Calculated properties

PbTi2SnO6 (R32) / r2SCAN meta-GGA (remark: doubtful) / electron band mass 0.79 m_0
ordered AlP0.5Sb0.5 (P3m1), using the Al2AsSb cell parameters / DFT (PBE) / minimum optical phonon frequency ω_min at the Γ point (imaginary modes negative) 73.08 cm⁻¹
HfSSe, sheet, +3.2% uniaxial strain along a shortest lattice vector, other dimensions held / DFT (PBEsol) (remark: doubtful) / electron affinity 4.96 eV
rock-salt cadmium sulfide (Fm-3m) / DFT (PBE) / volume 20.6 Å³ per atom [experiment: CdS (F-43m): volume 24.81 Å³/atom (diffraction)]
MoCd3 intermetallic (Pm-3m) / DFT (PBEsol) / volume 18.1 Å³ per atom
HfTi2ZrSi4 (hafnium titanium zirconium silicide) (Pmmm) / PET-OMAD-S (machine-learned potential) / minimum optical phonon frequency ω_min at the Γ point (imaginary modes negative) -26.37 cm⁻¹
Mn2Sb2Te5 (P-3m1), +1.5% [11-20] uniaxial strain, lateral dimensions fixed / PBE+D3(BJ) / calculated band gap 0.00 eV
ordered Sn0.25Ge0.75 (P3m1), applied [1-100]–[11-20] shear of +4.5% / DFT-LDA / minimum optical phonon frequency ω_min at the Γ point (imaginary modes negative) 41.02 cm⁻¹
In2Al5PAs6 (Cm), applied [100]–[010] shear of +3.6% / HSE06@PBE / calculated band gap 1.82 eV
ordered Ga0.5Al0.5N (Pmc21), -3% uniaxial strain parallel to [010] / GW (G₀W₀@PBE) / calculated band gap 4.36 eV
Y2Sc2GaN5 (Cm) / DFT (PBEsol) / ρ_calc 5.488 g cm⁻³ / mean NN distance 2.171 Å / a-axis lattice constant 10.17 Å / unit cell dimension b 4.636 Å / cell parameter along the c axis 7.201 Å / interaxial angle β in the conventional cell 133.4 deg
TaMoS2Se2 (P-6m2), +3% biaxial strain in the (0001) plane / r2SCAN+rVV10 (remark: doubtful: the average over energy may be far from the value at the Fermi level itself, and can even change the other way) / density of states N(E) averaged over approximately E_F ± 0.2 eV 0.408 states/eV per atom
KInCu2O4 (potassium indium copper oxide) (Amm2) / SevenNet-0 (machine-learned potential) (remark: without LO-TO splitting) / ω_max(Γ) 602 cm⁻¹
Ba2SrTi3O9 (barium strontium titanium oxide) (P-3m1) / MACE-MPA-0 (machine-learned potential) / E_form -3.24 eV atom⁻¹
CuPb4Se4S4 (R3m), biaxially strained by +1.2% in the (0001) plane / DFT (PBE) / a-axis lattice constant 8.114 Å / cell parameter along the c axis 19.18 Å / ρ_calc 6.090 g cm⁻³ / mean NN distance 2.598 Å / min. Se–1NN distance 2.475 Å / longest Se bond length in the first coordination shell 2.848 Å
BiSb3Se2Te4 (R3m) / PET-OMat-S+D3(BJ) (machine-learned potential) / G_Hill 19.13 GPa / VRH-averaged elastic modulus E 48.32 GPa / ν_VRH 0.263